rSCAN gives InH2F [P4/mmm] (-1% biaxial strain in the (001) plane) a calculated bandgap of 0.00 eV. PBE+D3(BJ) predicts that MgSiN2 [P3m1, #156] has a compression modulus of 155 GPa. When MgSiN2 (Pna21) is measured, the bulk modulus is 184 GPa (powder). Tersoff (force field) predicts that ordered Si0.1Ge0.9 [Imm2, #44] has an atomic volume of 22.3 Å^3/atom. DFT-r2SCAN predicts that HfO2 (hafnium oxide) [P4_2/nmc, #137] (remark: doubtful: it includes the strain energy of another functional's geometry) has a formation energy from the elements of -3.88 eV atom⁻¹. In the lab, HfO2 (monoclinic, P21/c) shows a formation enthalpy of -1144.7 kJ/mol (298 K).